First-principles data

Ni3Sb in I4/mmm by r2SCAN → volume 12.6 Å³/atom; vs experiment: Ni3Sb (Pmmn): volume = 13.02 Å³/atom (diffraction)
PbBi2MgTe5 in P3m1 by r2SCAN → volume 33.9 Å³/atom
magnesium molybdate in P2/c, no. 13 by r2SCAN+rVV10 → volume 12.1 Å³/atom; vs experiment: MgMoO4 (C2/m): volume = 13.23 Å³/atom (293 K, diffraction)
CrB-type calcium monosilicide in Cmcm, no. 63 by PBE → volume 23.8 Å³/atom; vs experiment: volume = 24.22 Å³/atom (diffraction)
Sc3RhC4 in Immm by r2SCAN → volume 11.6 Å³/atom; vs experiment: Sc3RhC4 (C2/m): volume = 11.55 Å³/atom (diffraction)
rock-salt calcium monotelluride in Fm-3m, no. 225 by HSE06 → volume 32.5 Å³/atom; vs experiment: volume = 31.93 Å³/atom (diffraction)
CsNaZnTe2 in C2/c by r2SCAN+rVV10 → volume 35.9 Å³/atom
Y2CaGe in R-3m, no. 166 by r2SCAN → volume 35.2 Å³/atom
Ag2KSb in P21/m, no. 11 by PBEsol → volume 26.4 Å³/atom
PbTl5CaH in P4/nmm, no. 129 by r2SCAN+rVV10 → volume 25.9 Å³/atom
CaSnF6 in Fm-3m by r2SCAN+rVV10 → volume 18.5 Å³/atom
Y3InC in Pm-3m by r2SCAN+rVV10 → volume 23.6 Å³/atom
Ni2CaSrP2 in Aea2, no. 41 by r2SCAN → volume 19.6 Å³/atom
LiMg4Au5Ge5 in Imm2 by r2SCAN → volume 19.5 Å³/atom
TiNaSbO5 in Cc, no. 9 by r2SCAN → volume 13.3 Å³/atom
CZGSe in I-4, no. 82 by HSE06 → volume 22.1 Å³/atom; vs experiment: Cu2ZnGeSe4 (I-42m): volume = 21.73 Å³/atom (diffraction)
Ra2BiTaO6 in I4/m by r2SCAN → volume 16.3 Å³/atom
Hg2Ag3Y3 in P-62m, no. 189 by r2SCAN+rVV10 → volume 23.4 Å³/atom
PtLi8N2 in P6/mmm, no. 191 by r2SCAN+rVV10 → volume 11.5 Å³/atom
AlLa2CaN in P4/mmm, no. 123 by r2SCAN → volume 25.6 Å³/atom
HfLuLiTe4 in P2/m, no. 10 by r2SCAN → volume 29.9 Å³/atom
PdAgRb2Cl5 in Cmmm, no. 65 by HSE06 → volume 30.7 Å³/atom
MoONCl in P21/m, no. 11 by r2SCAN+D4 → volume 18.4 Å³/atom
TiGa2ZnN4 in P-42m, no. 111 by r2SCAN → volume 11.6 Å³/atom